AgGaP2Se6 (Pbca): calculated and measured properties

Band gap
- calculated, hybrid DFT (HSE06): 2.49 eV
- calculated, r2SCAN+rVV10: 1.89 eV
- lab: 2.6 eV (α, orthorhombic)

Volume
- calculated, r2SCAN+rVV10: 25.66 Å³/atom
- lab: 25.56 Å³/atom (diffraction)